Calculated properties

Crystal & Space group & Case & Method & Remark & Result & experimental value \\
\hline
La4RuNi3 & Pmm2 & - & r²SCAN & doubtful: it relaxed to a cell whose proportions differ from the given one's by over 8% & Debye temperature (elastic) 152.2 K & - \\
Co1 Pt1 Ti6 & #139 & ε_biax = -1% in the (001) plane & r2SCAN+SOC & doubtful: the average over energy may be far from the value at the Fermi level itself, and can even change the other way & electronic density of states near the Fermi level (within about 0.2 eV) 1.145 states/eV per atom & - \\
Ba1 H1 N1 Sr1 & #186 & keeping the BaCaNH lattice & r2SCAN+D3(BJ) & - & calculated minimum direct band gap 1.509 eV & - \\
Al6 Pt1 Ru5 & #65 & - & MACE-MPA-0 (machine-learned potential) & without LO-TO splitting & highest-frequency Γ mode without LO–TO splitting 356 cm⁻¹ & - \\
Bi1 Sb1 Se1 Te2 & #5 & at a pressure of 2 GPa & r2SCAN+D3(BJ) & - & V/N 30.1 Å3/atom & - \\
Na2MgH4 & I4/mmm & - & r²SCAN & - & compression modulus 33 GPa & - \\
lapieite (CuNiSbS₃) & - & - & r²SCAN & - & maximum first-shell Cu–neighbour separation r_max 2.279 Å & - \\
Nb1 Pt8 Ta1 & #65 & - & rMS-RPBEl & doubtful: the average over energy may be far from the value at the Fermi level itself, and can even change the other way & electronic density of states near the Fermi level (within about 0.2 eV) 1.160 states/eV per atom & - \\
Cd4 Mg1 Se4 Te2 Zn1 & #25 & at a pressure of 3 GPa & r²SCAN & - & V/N 27.9 Å3/atom & - \\
Ga2 Np1 & #227 & - & r²SCAN & - & calculated E_g 0.00 eV & - \\
Ga4NAs2Bi & R3m & - & r²SCAN & - & formation energy -0.06 eV atom⁻¹ & - \\
Cd1 I4 Ti2 & #12 & - & SOGGA & - & formation energy -0.70 eV atom⁻¹ & - \\
PdSn3P4 & Pc & - & BEEF-vdW & doubtful: it includes the strain energy of another functional's geometry & ΔE relative to the I4̄2m configuration 36.02 meV per atom & - \\
Cd1 Ga1 Ge1 In1 N4 & #82 & uniaxial strain ε = -3% along [100] & LAK & - & average electron effective mass 0.14 mₑ & - \\
Cr1 V4 & #166 & - & MACE-MPA-0 (machine-learned potential) & without LO-TO splitting & highest-frequency Γ mode without LO–TO splitting 293 cm⁻¹ & - \\
Al2 Co1 Cu1 Ni1 & #156 & at a pressure of 9 GPa & PBEsol & - & V/N 12.2 Å3/atom & - \\
Mn1 O1 & #166 & ε_biax = -3.6% in the (0001) plane & rigid-ion Morse (force field) & - & V/N 10.4 Å3/atom & unstrained Mn1 O1 (Fm-3m): volume = 10.97 Å³/atom (diffraction) \\
BaMoV2O8 & P-3m1 & - & r²SCAN & - & V/N 16.0 Å3/atom & - \\
Sn5Pb4Si3 & P3m1 & - & PET-OMat-S (machine-learned potential) & - & second-order elastic constant C44 12.72 GPa; ν_VRH 0.311; longitudinal wave velocity of the polycrystalline aggregate 3.090 km s⁻¹; polycrystalline shear wave velocity 1.620 km s⁻¹; Debye temperature (elastic) 165.9 K & - \\
Ti4Ga3Al & Pmm2 & on the lattice of Zr4Ga3Al & r²SCAN & - & compression modulus 49 GPa & - \\
Ag2 Pd2 Sn3 & #38 & - & PBEsol & - & V/N 20.1 Å3/atom & - \\
W2SnS5Te & Cm & - & HSE06+D3 & - & unit-cell parameter a 17.57 Å; b 3.313 Å; unit-cell parameter c 7.179 Å; density 6.564 g/cc; mean nearest-neighbour (NN) spacing 2.454 Å; cell angle beta (conventional cell) 110.4 degrees & - \\
Al3 Ga1 P3 Sb1 & #160 & - & LDA & - & lowest Γ-point phonon frequency excluding acoustic modes (imaginary reported as negative) 89.00 cm⁻¹ & - \\
AuPd3 & Cmmm & at 1.5 GPa & optB88-vdW & - & calculated E_g 0.00 eV & - \\
S2 Ta1 & - & two-dimensional structure & LDA & - & WF 6.21 eV & - \\
Sc3Au2Ag & P4/mmm & - & HSE06 & - & calculated E_g 0.00 eV & - \\
As3 Ga1 In4 Sb2 & #44 & - & LDA & - & electronic density of states near the Fermi level (within about 0.2 eV) 0.550 states/eV per atom & - \\
A15 Nb & - & - & r²SCAN & - & V/N 18.5 Å3/atom & Nb (Im-3m): volume = 17.98 Å³/atom (diffraction) \\
Ca1 Ge1 Ni2 Si1 & #129 & - & MACE-MPA-0 (machine-learned potential) & - & formation energy -0.58 eV atom⁻¹ & - \\
wurtzite ZnS & #186 & ε_biax = +1.5% in the (112̄0) plane & Stillinger-Weber (force field) & - & lowest Γ-point phonon frequency excluding acoustic modes (imaginary reported as negative) 82.29 cm⁻¹ & - \\
rhombohedral BiFeO3 & R3c & - & HISS & doubtful: the k-points may have missed a band edge, or a crossing of bands & calculated E_g 4.26 eV & - \\
Nb1 Sb1 Ti2 & #40 & ε_biax = -0.75% in the (001) plane & PBEsol & - & V/N 17.3 Å3/atom & - \\